Calculated properties

Within DD-PBE0, orthorhombic BaScAgTe<sub>2</sub>Se (Cmcm) is found to have a theoretical VBM–CBM gap of 1.15 eV.
MgAgSe2O6 (C2/m) (+2.4% uniaxial strain along [100], other dimensions held) was studied in HSE06, where its theoretical VBM–CBM gap equals 0.00 eV.
Within HSE06, Ba$_4$O$_{12}$PbZr$_3$ (No. 229) (under uniaxial strain of +1.6% in the [111] direction, other dimensions fixed) is found to have a theoretical VBM–CBM gap of 3.78 eV.
Within HSE06, AuCdCsSe$_2$ (No. 67) (biaxially strained by +1.5% in the (001) plane) is found to have a theoretical VBM–CBM gap of 2.69 eV.
Mg$_2$Pd$_3$Sb (No. 12) was studied in PBEsol, where its theoretical VBM–CBM gap equals 0.00 eV.
beryllium sulphate (BeSO$_4$) (No. 82) (external pressure of 3 GPa) was studied in PBE0@PBE, where its theoretical VBM–CBM gap equals 10.05 eV.
Si7C (Pmm2) (+2.4% uniaxial strain along [010], other dimensions held) was studied in WC, where its theoretical VBM–CBM gap equals 0.00 eV.
BrClF$_2$Pb$_2$ (No. 99) was studied in r2SCAN, where its theoretical VBM–CBM gap equals 3.44 eV.
Nb$_8$SeTe$_3$ (No. 107) was studied in r2SCAN+D3(BJ), where its theoretical VBM–CBM gap equals 0.00 eV.
Au$_2$K$_3$P$_2$Rb (No. 6) was studied in DSH, where its theoretical VBM–CBM gap equals 2.11 eV.
Within LC-ωPBE, zinc(II) selenide (ZnSe) (No. 160) (+2% biaxial strain in (0001), no Poisson relaxation) is found to have a theoretical VBM–CBM gap of 6.94 eV. Measurements on unstrained ZnSe (cubic, F-43m) find a band gap of 2.67 eV (300 K).
Ni$_3$Sn (No. 221) (same cell size and shape as Ni$_3$Ga) was studied in LDA, where its theoretical VBM–CBM gap equals 0.00 eV. Experiment gives unstrained Ni3Sn (P63/mmc) a band gap of 0 eV (metallic, no gap).
Au$_2$LaTiZn (No. 119) was studied in PBEsol, where its theoretical VBM–CBM gap equals 0.00 eV.
Cu$_2$P$_2$Zr (No. 164) was studied in LDA, where its theoretical VBM–CBM gap equals 0.00 eV.
GeSi5N8 (F-43m) (+0.8% uniaxial strain along [111]) was studied in HSE06, where its theoretical VBM–CBM gap equals 4.80 eV.
Hg4 S1 Se1 Te3 Zn1 (Cm) (on the lattice of CdHg4SSeTe3) was studied in HISS, where its theoretical VBM–CBM gap equals 0.25 eV.
Within r2SCAN+rVV10+SOC, STeW (No. 164) (same cell size and shape as HfSTe) is found to have a theoretical VBM–CBM gap of 0.00 eV.
SrIn2P2 (P63/mmc) was studied in GW (G0W0@r2SCAN), where its theoretical VBM–CBM gap equals 1.03 eV.
MnPt$_8$ (No. 139) ([100], [001] shear strain component = +2.25%) was studied in HISS, where its theoretical VBM–CBM gap equals 0.00 eV.
potassium hexafluorophosphate (KPF$_6$) (No. 225) was studied in HSE06, where its theoretical VBM–CBM gap equals 9.46 eV.
AgCaNi$_2$Zn$_2$ (No. 164) (same cell size and shape as CaAu$_2$AgZn$_2$) was studied in r2SCAN+rVV10, where its theoretical VBM–CBM gap equals 0.00 eV.
Within LDA, MgZn3S3Se (Amm2) (-3% biaxial strain in the (001) plane) is found to have a theoretical VBM–CBM gap of 1.66 eV.
AuO$_2$Sc (No. 166) (biaxially strained by +3% in the (0001) plane) was studied in MN12-SX, where its theoretical VBM–CBM gap equals 3.21 eV.
InN$_4$ScY$_2$ (No. 25) (under uniaxial strain of -3.6% in the [001] direction) was studied in PBE0-1/3, where its theoretical VBM–CBM gap equals 3.11 eV.